Computed values

Crystal; Symmetry; System; Theory; Remark; Result; measured
WReO6; -; sheet, on the lattice of WMoO6; PBE; doubtful; work function 5.71 eV; -
RbK₂Fe₂F₇; I4/mmm; -; PBE+U; -; net magnetic moment μ 0.00 Bohr magnetons per atom; -
CaTi₄S₈; R3̄m; +2% uniaxial strain along [11-20], other dimensions held; PBE; -; "average nearest-neighbor distance ⟨d_NN⟩ 2.470 Å; smallest first-neighbour distance of calcium 2.798 Å; largest Ca–ligand distance in the first coordination shell 2.821 Å"; -
ordered AlAs₀.₅Sb₀.₅; P4̄m2; -; PBE+D3; -; cell volume per atom 26.3 Å³ per atom; -
SiO₂; C2/c; -0.8% biaxial strain in the (010) plane; HSE06; -; computed direct band gap 7.391 eV; unstrained SiO2 (P42/mnm): optical gap 8.75 eV (single crystal, 290 K, optical absorption threshold)
In₂GaAl₃P₆; P4̄m2; -3% biaxial strain in the (110) plane; PET-OMat-S (machine-learned potential); -; cell volume per atom 21.8 Å³ per atom; -
GaAl6As6Sb; R3m; -1.5% biaxial strain in the (0001) plane; GFN1-xTB (tight binding); -; cell volume per atom 22.1 Å³ per atom; -
GeSb₂S₄; R3m; at 1.5 GPa; rVV10; -; volumetric strain -3.501 %; -